Simulation summary

Within PET-OMat-S (machine-learned potential), AuNi3 (space group Pm-3m) is found to have a volume of 12.6 Å³/atom.
rhombohedral HfSeH$_{2}$ (space group R3m) (lattice parameters set to HfSH$_{2}$ values) was studied in PBEsol (remark: doubtful: two programs disagree under PBEsol), where its calculated smallest direct gap equals 0.399 eV.
Within HSE06, lithium niobate-type magnesium titanate is found to have a calculated band gap of 5.13 eV. When MgTiO3 (R-3) is measured, the band gap is 3.7 eV (298 K).
Within rev-vdW-DF2, monoclinic Sr$_{2}$Zn$_{2}$In$_{2}$GaSn$_{3}$ (space group C2) is found to have a density of states within about 0.2 eV of the Fermi level of 0.309 states/eV per atom.
Within PBEsol, Ga3BP4 (space group R3m) is found to have a calculated band gap of 0.72 eV.
Within r2SCAN, ZrNbSn (space group I4/mmm) (+2% biaxial strain in the (110) plane) is found to have a strain normal to the (110) plane of -0.737 %.
monoclinic NaAuGeSe$_{2}$ (space group P2/c) was studied in AM05 (remark: doubtful: it includes the strain energy of another functional's geometry), where its formation energy equals -0.37 eV/atom.
rhombohedral CdInSbSe (space group R3m) was studied in HSE06, where its calculated band gap equals 0.41 eV.
Within optB88-vdW, palladium (Pd) (+0.8% uniaxial deformation along [111]) is found to have a density of states within about 0.2 eV of the Fermi level of 2.312 states/eV per atom, a mean Fermi velocity of 2.779 10⁵ m/s, a Drude plasma energy (mean over directions) of 7.085 eV, a Drude plasma energy (in the basal plane) of 7.143 eV, a Drude plasma energy (along c) of 6.968 eV and a resistivity times mean free path, ρλ (mean over directions) of 4.392 10⁻¹⁶ Ω m². Experiment gives unstrained Pd (Fm-3m) a plasma energy of 6.5 eV (crystalline, Drude range up to 0.16 eV, damping 0.16 eV, optical), a plasma energy of 6.5 eV (crystalline, Drude fit) and a plasma energy of 5.46 eV (Drude fit by eye to infrared optical constants).
orthorhombic Rh$_{2}$PtCuAl$_{4}$ (space group C222) was studied in MACE-MPA-0 (machine-learned potential), where its lowest optical phonon at the zone centre (negative if imaginary) equals 71.23 cm⁻¹.
Within r2SCAN, rhombohedral YZn$_{3}$InO$_{6}$ (space group R3m) (lattice parameters set to ScZn$_{3}$InO$_{6}$ values) is found to have a mean distance to the nearest neighbour of 1.982 Å and a mean distance from the Y site to its 5 nearest neighbours of 2.105 Å.
Within PBEsol, tetragonal GdGaAl$_{3}$ (space group I4mm) is found to have a lattice constant a of 4.131 Å, a lattice constant c of 11.24 Å, a density of 5.331 g/cm³ and a mean distance to the nearest neighbour of 2.648 Å.